Computed values

ScAsO4 in I-4 / DFT (PBE) / volume 23.1 Å³/atom
Ti2ZrBa3O9 in Pmm2, at a pressure of 16 GPa / PET-MAD-S 1.6 (machine-learned potential) / volume 12.4 Å³/atom
SnGeSi in Pmm2, -0.75% uniaxial strain along [001] / r2SCAN meta-GGA / volume 25.5 Å³/atom
Sc2In3N5 in R-3m / DFT (PBE) / volume 12.4 Å³/atom
β-tridymite SiO2 in P63/mmc, at 2 GPa / Vashishta (force field) / volume 16.3 Å³/atom; vs measured: SiO2 (P63/mmc) at ambient pressure: volume 15.23 Å³/atom (diffraction)
In3Ag2Au3Pd4 in P-3m1 / DFT (PBEsol) / volume 16.8 Å³/atom
PbSiGe2 in P-4m2 / PET-MAD-S 1.6 (machine-learned potential) / volume 26.3 Å³/atom
Ru2SrBaO6 in P4/mmm / LAK / volume 13.0 Å³/atom
Fe2STe in P-6m2 / SevenNet-l3i5 (machine-learned potential) (remark: doubtful: it relaxed to a cell whose proportions differ from the given one's by over 8%) / volume 16.6 Å³/atom
SnGeTe2 in R-3m, (11-20) in-plane biaxial strain of -1% / DFT (PBEsol) / volume 27.9 Å³/atom
Sn5Ge3Pb2 in Cm / DFT (PBE) / volume 33.7 Å³/atom
Heusler InNi2Mg, (001) in-plane biaxial strain of +1.5% / optB88-vdW / volume 14.8 Å³/atom
Cr2F5 in C2/c, under uniaxial strain of -1.5% in the [010] direction / revPBE / volume 13.2 Å³/atom; vs measured: unstrained Cr2F5 (C2/c): volume 12.87 Å³/atom (diffraction)
Ag2CuSn in Pmn21 / PET-MAD-S 1.6 (machine-learned potential) / volume 17.3 Å³/atom
ZnCd4Mg2Se7 in R3m, under uniaxial strain of +3% in the [0001] direction / PET-OMAD-S (machine-learned potential) / volume 27.0 Å³/atom
CsNaPb2Br6 in P4/mmm / DFT (PBEsol) / volume 40.2 Å³/atom
AgAuLa2Sb4 in P-4m2 / PET-OMat-S (machine-learned potential) / volume 26.6 Å³/atom
C15 TaBe2, at a pressure of 12 GPa / PET-OMAD-S (machine-learned potential) / volume 10.6 Å³/atom
Cu / DFT (PBE) / volume 12.0 Å³/atom; vs measured: volume 11.83 Å³/atom (diffraction)
CsCl-type TiBe / DFT (PBEsol) / volume 12.3 Å³/atom
Mn2CoFe in F-43m, (111) in-plane biaxial strain of +2% / MACE-MPA-0 (machine-learned potential) / volume 11.6 Å³/atom
rocksalt YSb, at a pressure of 2 GPa / PET-OMAD-S (machine-learned potential) / volume 27.8 Å³/atom; vs measured: YSb (Fm-3m) at ambient pressure: volume 29.28 Å³/atom (diffraction)
Th in Im-3m / DFT (PBEsol) / volume 30.6 Å³/atom; vs measured: volume 34.71 Å³/atom (diffraction)
SnZnO3 in R32, R3 starting geometry / rigid-ion Morse (force field) / volume 11.1 Å³/atom
Ga4SnSe7 in Pc, under uniaxial strain of +0.5% in the [001] direction / r2SCAN meta-GGA / volume 27.2 Å³/atom; vs measured: unstrained Ga4SnSe7 (Pc): volume 26.25 Å³/atom (293 K, diffraction)
Ge3As4 in P63/m / PET-OMat-S (machine-learned potential) / volume 27.6 Å³/atom
ZnC2Se2 in Pc, (010) in-plane biaxial strain of -1.2% / PET-MAD-S 1.6 (machine-learned potential) / volume 15.5 Å³/atom
Ru2RbGe2 in Fddd, (100) in-plane biaxial strain of -1% / PET-MAD-S 1.6 (machine-learned potential) / volume 21.6 Å³/atom
MnFeNi2 in Pmm2, -3.6% uniaxial strain along [100] / DFT (PBEsol) (remark: doubtful) / volume 10.4 Å³/atom
Na3As in Fm-3m, under uniaxial strain of -1.5% in the [110] direction / optB88-vdW / volume 22.4 Å³/atom; vs measured: unstrained Na3As (P63/mmc): volume 25.17 Å³/atom (diffraction)
ZrSn4S2Se8 in P-3m1, at a pressure of 6 GPa / PBE+D3(BJ) / volume 21.9 Å³/atom
RuTaO4 in Cmmm / DFT (PBE) / volume 11.5 Å³/atom